Simulation summary

[r²SCAN+D3(BJ)-ATM] RbCdInBr6 (rubidium cadmium indium bromide) (#149): energy of formation = -1.43 eV per atom
[r²SCAN] YMgAl4 (F-43m): energy of formation = -0.28 eV per atom
[PET-OMat-S (machine-learned potential)] InGa3PSb3 (#156): energy of formation = -0.11 eV per atom
[MACE-MPA-0 (machine-learned potential)] NiAuTe (nickel gold telluride) (#216): energy of formation = -0.03 eV per atom
[PET-MAD-S 1.6 (machine-learned potential)] SrPt3In2 intermetallic (#191): energy of formation = -0.73 eV per atom
[PET-OMat-S (machine-learned potential)] Ag2HgPbTe4 (silver mercury lead telluride) (#121): energy of formation = -0.11 eV per atom
[SevenNet-l3i5 (machine-learned potential)] Ag2HgSiTe4 (I-42m): energy of formation = -0.14 eV per atom
[MACE-MPA-0 (machine-learned potential)] Ti2Se (titanium selenide) (#194): energy of formation = -0.67 eV per atom
[GGA-PBEsol] W2RuNi (Pmm2): energy of formation = 0.05 eV per atom
[vdW-DF3-opt1] Hf4S7Te (#6): energy of formation = -1.63 eV per atom
[MACE-MPA-0 (machine-learned potential)] MgZnGe2As4 (#82): energy of formation = -0.21 eV per atom
[optB86b-vdW] Fr4ZnAs2 (francium zinc arsenide) (#166): energy of formation = -0.42 eV per atom
[GGA-PBEsol] TiTa2W3 intermetallic (#10): energy of formation = -0.05 eV per atom
[r²SCAN+rVV10] Mg2CdHgTe4 (magnesium cadmium mercury telluride) (#156): energy of formation = -0.67 eV per atom
[LDA] HfFeIrTl (F-43m): energy of formation = -0.19 eV per atom
[LDA] Ti2N (Cmcm): energy of formation = -1.60 eV per atom [experiment: Ti2N (P42/mnm): formation enthalpy -397.4 kJ/mol (handbook value quoted as experimental)]